DFT results

Formula; Space group; Case; Functional; Remark; Result; observed
Mg3Bi2S2Cl8; C2/m; -; PET-OMAD-S+D3(BJ) (machine-learned potential); -; "shear modulus (Hill average) 14.31 GPa; Young's modulus (Hill average) 37.92 GPa; Poisson's ratio (Hill average) 0.325; longitudinal speed of sound in a polycrystal 3.696 km/s; transverse speed of sound in a polycrystal 1.883 km/s; elastic Debye temperature 220.9 K"; -
Cd3ZnS4; P-43m; -; Stillinger-Weber (force field); -; "shear modulus (Hill average) 38.56 GPa; Young's modulus (Hill average) 96.48 GPa; elastic constant C11 107.7 GPa; elastic constant C12 43.07 GPa; elastic constant C44 43.40 GPa; Poisson's ratio (Hill average) 0.251"; -
B2Al5P2As5; R3m; -; GFN1-xTB (tight binding); -; "shear modulus (Hill average) 23.69 GPa; Young's modulus (Hill average) 65.04 GPa; elastic constant C11 129.8 GPa; elastic constant C12 66.05 GPa; elastic constant C13 51.48 GPa; elastic constant C33 172.5 GPa"; -
Sr2NbZrO6 (strontium niobium zirconium oxide); P4/mmm; -; MACE-MPA-0 (machine-learned potential); -; "shear modulus (Hill average) 77.58 GPa; Young's modulus (Hill average) 200.1 GPa; elastic constant C11 316.3 GPa; elastic constant C12 81.00 GPa; elastic constant C13 81.96 GPa; elastic constant C33 306.5 GPa"; -
Pt2NBr; P-4m2; -; optB88-vdW; -; "shear modulus (Hill average) 27.21 GPa; Young's modulus (Hill average) 75.62 GPa; elastic constant C11 168.7 GPa; elastic constant C12 54.52 GPa; elastic constant C13 98.80 GPa; elastic constant C33 223.3 GPa"; -
Al3PAs2; Imm2; -; GFN1-xTB (tight binding); -; "shear modulus (Hill average) 31.82 GPa; Young's modulus (Hill average) 82.63 GPa; Poisson's ratio (Hill average) 0.298; Vickers hardness (empirical estimate) 4.805 GPa; longitudinal speed of sound in a polycrystal 5.734 km/s; transverse speed of sound in a polycrystal 3.074 km/s"; -
YScN2; P4/mmm; -; PBE; -; "shear modulus (Hill average) 132.9 GPa; Young's modulus (Hill average) 317.8 GPa; elastic constant C11 352.1 GPa; elastic constant C12 78.00 GPa; elastic constant C13 89.50 GPa; elastic constant C33 346.1 GPa"; -
Mg3GaAlO6 (magnesium gallium aluminum oxide); R3m; -; MACE-MPA-0 (machine-learned potential); -; "shear modulus (Hill average) 42.24 GPa; Young's modulus (Hill average) 115.7 GPa; elastic constant C11 205.5 GPa; elastic constant C12 152.9 GPa; elastic constant C13 89.55 GPa; elastic constant C33 255.4 GPa"; -
Mo6RhPt intermetallic; P4/mmm; -; PET-MAD-S 1.6 (machine-learned potential); -; "shear modulus (Hill average) 58.57 GPa; Young's modulus (Hill average) 161.9 GPa; elastic constant C11 262.1 GPa; elastic constant C12 210.2 GPa; elastic constant C13 213.7 GPa; elastic constant C33 255.2 GPa"; -
HfGeO4; I41/a; -; PET-MAD-S 1.6 (machine-learned potential); -; "shear modulus (Hill average) 103.3 GPa; Young's modulus (Hill average) 270.5 GPa; elastic constant C11 440.3 GPa; elastic constant C12 181.2 GPa; elastic constant C13 142.7 GPa; elastic constant C33 342.6 GPa"; -
TiSiO4; P2; -; SevenNet-0 (machine-learned potential); -; "shear modulus (Hill average) 22.47 GPa; Young's modulus (Hill average) 60.27 GPa; Poisson's ratio (Hill average) 0.341; longitudinal speed of sound in a polycrystal 6.388 km/s; transverse speed of sound in a polycrystal 3.138 km/s; elastic Debye temperature 408.2 K"; -
Al5PAs4; Cm; -; PET-OMat-S+D3(BJ) (machine-learned potential); -; "shear modulus (Hill average) 40.26 GPa; Young's modulus (Hill average) 102.5 GPa; Poisson's ratio (Hill average) 0.273; Vickers hardness (empirical estimate) 6.079 GPa; longitudinal speed of sound in a polycrystal 6.093 km/s; transverse speed of sound in a polycrystal 3.402 km/s"; -
face-centered cubic Sr; -; -; AM05; doubtful: differences from other cells or methods may come from unequal k-meshes, smearings or other settings; "shear modulus (Hill average) 6.14 GPa; Young's modulus (Hill average) 15.78 GPa; elastic constant C11 15.31 GPa; elastic constant C12 10.64 GPa; elastic constant C44 11.46 GPa"; shear modulus 6.03 GPa, Young's modulus 16 GPa (fcc), C11 17 GPa (from measured phonon spectra), C12 9.9 GPa (single crystal, 298 K), C44 9.9 GPa (from measured phonon spectra)
NiPdAl2; P21/m; -; SevenNet-0 (machine-learned potential); -; "shear modulus (Hill average) 39.97 GPa; Young's modulus (Hill average) 110.3 GPa"; -
LuInN2; P4/mmm; -; PET-OMAD-S (machine-learned potential); -; "shear modulus (Hill average) 119.8 GPa; Young's modulus (Hill average) 276.6 GPa; elastic constant C11 323.8 GPa; elastic constant C12 16.91 GPa; elastic constant C13 64.15 GPa; elastic constant C33 262.4 GPa"; -
La2PN; P4/mmm; -; PBE; -; "shear modulus (Hill average) 53.50 GPa; Young's modulus (Hill average) 133.1 GPa; elastic constant C11 155.0 GPa; elastic constant C12 62.03 GPa; elastic constant C13 42.12 GPa; elastic constant C33 175.8 GPa"; -
SnSi3; P-4m2; -; PET-MAD-S 1.6 (machine-learned potential); -; "shear modulus (Hill average) 41.56 GPa; Young's modulus (Hill average) 104.7 GPa; elastic constant C11 133.1 GPa; elastic constant C12 32.08 GPa; elastic constant C13 51.55 GPa; elastic constant C33 114.2 GPa"; -
α-cristobalite SiO2; P41212; -; PBEsol; -; "shear modulus (Hill average) 39.54 GPa; Young's modulus (Hill average) 59.68 GPa; elastic constant C11 52.00 GPa; elastic constant C12 3.47 GPa; elastic constant C13 -8.10 GPa"; shear modulus 39.1 GPa (α-cristobalite, 298 K, isotropic average), Young's modulus 65.2 GPa (Hill average of Brillouin-scattering elastic constants), C11 59.4 GPa (Brillouin scattering), C12 3.8 GPa (Brillouin scattering), C13 -4.4 GPa (single crystal, Brillouin scattering)
Y2Sc2Al3N7 (yttrium scandium aluminum nitride); R-3m; -; PET-MAD-S 1.6 (machine-learned potential); -; "shear modulus (Hill average) 131.9 GPa; Young's modulus (Hill average) 323.5 GPa; elastic constant C11 375.7 GPa; elastic constant C12 131.9 GPa; elastic constant C13 74.12 GPa; elastic constant C33 460.9 GPa"; -
Mg2Co3Cu3C2 (magnesium cobalt copper carbide); P-4m2; -; MACE-MPA-0 (machine-learned potential); -; "shear modulus (Hill average) 59.85 GPa; Young's modulus (Hill average) 159.7 GPa; elastic constant C11 284.0 GPa; elastic constant C12 101.8 GPa; elastic constant C13 99.89 GPa; elastic constant C33 273.3 GPa"; -
Fe2CoNi intermetallic; P2/m; -; EAM (force field); -; "shear modulus (Hill average) 55.33 GPa; Young's modulus (Hill average) 148.9 GPa; Poisson's ratio (Hill average) 0.345; longitudinal speed of sound in a polycrystal 5.301 km/s; transverse speed of sound in a polycrystal 2.577 km/s; elastic Debye temperature 382.8 K"; -
Hg2STe; P3m1; -; PBEsol; doubtful; "shear modulus (Hill average) 12.87 GPa; Young's modulus (Hill average) 35.40 GPa; elastic constant C11 64.68 GPa; elastic constant C12 40.08 GPa; elastic constant C13 34.19 GPa; elastic constant C33 82.33 GPa"; -
L12 NbRu3; -; -; MACE-MPA-0 (machine-learned potential); -; "shear modulus (Hill average) 98.31 GPa; Young's modulus (Hill average) 260.5 GPa; elastic constant C11 343.3 GPa; elastic constant C12 200.2 GPa; elastic constant C44 121.6 GPa; Poisson's ratio (Hill average) 0.325"; -
Pb3Si3N8; R-3m; -; PET-MAD-S 1.6 (machine-learned potential); -; "shear modulus (Hill average) 114.2 GPa; Young's modulus (Hill average) 286.3 GPa; elastic constant C11 357.1 GPa; elastic constant C12 117.1 GPa; elastic constant C13 96.59 GPa; elastic constant C33 409.2 GPa"; -
Al2AsSb; P3m1; -; PBEsol; -; "shear modulus (Hill average) 31.88 GPa; Young's modulus (Hill average) 81.37 GPa; elastic constant C11 106.7 GPa; elastic constant C12 41.27 GPa; elastic constant C13 30.94 GPa"; -
AsSe; Fm-3m; -; MACE-MPA-0 (machine-learned potential); -; "shear modulus (Hill average) 21.99 GPa; Young's modulus (Hill average) 59.67 GPa; elastic constant C11 166.2 GPa; elastic constant C12 20.98 GPa; elastic constant C44 6.90 GPa; Poisson's ratio (Hill average) 0.357"; AsSe (amorphous): Young's modulus 12.96 GPa
MgCdHf2O6 (magnesium cadmium hafnium oxide); R3; -; SevenNet-l3i5+D3(BJ) (machine-learned potential); -; "shear modulus (Hill average) 56.99 GPa; Young's modulus (Hill average) 151.1 GPa; elastic constant C11 274.1 GPa; elastic constant C12 145.3 GPa; elastic constant C13 84.38 GPa; elastic constant C33 179.5 GPa"; -
CoAgCu; Imm2; -; SevenNet-0 (machine-learned potential); -; "shear modulus (Hill average) 28.65 GPa; Young's modulus (Hill average) 79.40 GPa; Poisson's ratio (Hill average) 0.386; longitudinal speed of sound in a polycrystal 4.081 km/s; transverse speed of sound in a polycrystal 1.761 km/s; elastic Debye temperature 246.9 K"; -
GaP (gallium phosphide); -; at 4 GPa; PET-OMat-S+D3(BJ) (machine-learned potential); -; "shear modulus (Hill average) 51.86 GPa; Young's modulus (Hill average) 132.5 GPa; elastic constant C11 145.8 GPa; elastic constant C12 76.27 GPa; elastic constant C44 67.79 GPa"; "GaP (F-43m) at ambient pressure: shear modulus 56.5 GPa, Young's modulus 140 GPa, C12 62 GPa, C44 71.6 GPa (293 K); GaP (zinc blende, F-43m) at ambient pressure: C11 143.9 GPa"
Fe3Pt2Ni3 intermetallic; P4mm; -; EAM (force field); -; "shear modulus (Hill average) 48.85 GPa; Young's modulus (Hill average) 134.6 GPa; elastic constant C11 217.9 GPa; elastic constant C12 163.7 GPa; elastic constant C13 174.5 GPa; elastic constant C33 194.9 GPa"; -
Cu2ScGaO4 (copper scandium gallium oxide); P-3m1; -; PBE; -; "shear modulus (Hill average) 49.91 GPa; Young's modulus (Hill average) 133.5 GPa; elastic constant C11 201.0 GPa; elastic constant C12 73.04 GPa; elastic constant C13 88.97 GPa"; -
B1 InN; -; -; PBEsol; -; "shear modulus (Hill average) 104.9 GPa; Young's modulus (Hill average) 263.3 GPa; elastic constant C11 287.9 GPa; elastic constant C12 124.8 GPa; elastic constant C44 124.1 GPa; Poisson's ratio (Hill average) 0.255"; -